Computed values

CuH2N in P-421m by rVV10 => average volume per atom 8.1 Å³/atom
ordered Cd0.25Zn0.75Te in P-4m2 by Stillinger-Weber (force field) => average volume per atom 29.7 Å³/atom
full-Heusler Co2FeAl, uniaxial strain ∥ [001]: -3.6% by r2SCAN meta-GGA => DOS near E_F (about ±0.2 eV) 0.274 states/eV per atom, average Fermi velocity 6.045 10⁵ m/s, spin polarisation near the Fermi level 36.35 %, maximum spin magnetic moment on a single atom 2.935 μ_B, strain-induced change in total energy 9.904 meV per atom, stress along the uniaxial loading direction (positive for tension) -8.321 GPa [lab value: CoFe0.5Al0.5 (Pm-3m): ordered moment = 2.68 μB (film, 10 nm, for Fe, 300 K, XMCD sum rules)]
Cs2I2S5O in Cm by DFT (PBEsol) => average volume per atom 28.7 Å³/atom
RhIr in P-3m1 by rSCAN => average volume per atom 14.1 Å³/atom
Na4OBrI in I4mm by DFT-LDA => harmonic average of the effective mass of holes over crystal directions 1.744 m₀
B2 RhMg by DFT (PBEsol) (remark: doubtful: the average over energy may be far from the value at the Fermi level itself, and can even change the other way) => DOS near E_F (about ±0.2 eV) 0.705 states/eV per atom
Ba2AuSb in Amm2 by vdW-DF3-opt1 => ΔE_f -0.93 eV/atom
Zr2Nb2SnGe in Cmcm by r²SCAN+SOC => DOS near E_F (about ±0.4 eV) 0.543 states/eV per atom
InGaAlN3 in P3m1, uniaxial strain ∥ [0001]: +1% by r²SCANh => computed band-gap energy 1.78 eV
half-Heusler ZrCoAs, ε_biax = +2.4% in the (001) plane by SCAN0 => computed band-gap energy 2.54 eV
K2Li2HfSe4 in C2/m by r2SCAN meta-GGA => lowest zone-centre optic mode frequency (negative when imaginary) 56.71 1/cm
Cd4Bi6O13 in Amm2 by DFT-LDA => computed band-gap energy 1.65 eV
NbSe2Cl2 in C2/m by optB88-vdW => average volume per atom 24.0 Å³/atom [lab value: NbSe2Cl2 (P-1): volume = 23.68 Å³/atom (diffraction)]
CaSc2ZrO6 in R3 by SG4 => electron band mass 2.63 m₀
Na2HfWO6 in R-3 by MS1 (remark: doubtful) => harmonic average of the effective mass of holes over crystal directions 4.090 m₀
CdGe2ZnO4 in Pm by MACE-MPA-0 (machine-learned potential) (remark: doubtful: the cell is unstable against strain in DFT) => Voigt–Reuss–Hill shear modulus 17.91 GPa, E_Hill 46.29 GPa, Poisson's ratio (Hill) 0.292, speed of sound (longitudinal, polycrystalline) 3.464 km s⁻¹, transverse elastic wave velocity in the polycrystal 1.876 km s⁻¹, Debye temperature (elastic) 248.5 K
germanium monoxide (GeO) in P63mc by vdW-DF2 => lowest zone-centre optic mode frequency (negative when imaginary) 31.37 1/cm
InGa3AlSb5 in R3m, -2% biaxial strain in the (0001) plane by r2SCAN meta-GGA (remark: without LO-TO splitting) => ω_max(Γ) 328 1/cm
tin dioxide (SnO2) in I4/m by r2SCAN meta-GGA (remark: without LO-TO splitting) => ω_max(Γ) 748 1/cm [lab value: SnO2 (rutile, P42/mnm): highest zone-centre phonon = 779.2 cm⁻¹ (powder, Raman)]
In3Ga3AlAs7 in R3m by PET-MAD-S 1.6 (machine-learned potential) (remark: without LO-TO splitting) => ω_max(Γ) 368 1/cm
nickel disilicide (NiSi2) in Pnnm by r2SCAN meta-GGA => DOS near E_F (about ±0.2 eV) 0.274 states/eV per atom
WRu3AlGa in I4/mmm by PET-MAD-S 1.6 (machine-learned potential) => ΔE_f -0.39 eV/atom
Na2Ga2O2SSe in Pm, -1% biaxial strain in the (001) plane by MACE-MPA-0 (machine-learned potential) => strain-induced change in total energy 1.088 meV per atom, mean in-plane stress σ_∥ (positive = tensile) -0.889 GPa